Computed values

CaMgPt₂Al (I-4m2, No. 119) by DFT (r2SCAN) -> compression modulus 98 GPa
Rb2NiBr5 (I4mm) by r2SCAN+U+rVV10 -> compression modulus 17 GPa
Sr5N2S2 (C2/m) by r2SCAN+rVV10 -> compression modulus 54 GPa
YZn2Al (Cmcm) by DFT (r2SCAN) -> compression modulus 77 GPa
C₂₂H₂₂CoN₄O₆ (P-1, No. 2) by r2SCAN+rVV10 -> compression modulus 16 GPa
FeSb₃ skutterudite by DFT (r2SCAN) -> compression modulus 72 GPa [lab value: bulk modulus 86 GPa (skutterudite (CoAs3 type), powder, high-pressure XRD)]
ScMn₂B₄ (Immm, No. 71) by DFT (r2SCAN) -> compression modulus 200 GPa
Pt5P2 (C2/c) by DFT (r2SCAN) -> compression modulus 216 GPa
CoRhSe₄ (P2/m, No. 10) by r2SCAN+rVV10 -> compression modulus 68 GPa
KWO(P₂O₇) (P2₁/c, No. 14) by r2SCAN+U -> compression modulus 39 GPa
Ba₂Ag₄Ga₃Sn (P-4m2, No. 115) by DFT (r2SCAN) -> compression modulus 55 GPa
Sr₂Sc₂Sn₂O (I4/mmm, No. 139) by DFT (r2SCAN) -> compression modulus 56 GPa
Ta₅Si₃N (P6₃/mcm, No. 193) by DFT (r2SCAN) -> compression modulus 241 GPa
AlMo4S8 (F-43m) by DFT (r2SCAN) -> compression modulus 98 GPa
CuSn₂TeS₃ (R-3m, No. 166) by r2SCAN+rVV10 -> compression modulus 49 GPa
Zr2PdGa8 (P4/mmm) by DFT (r2SCAN) -> compression modulus 106 GPa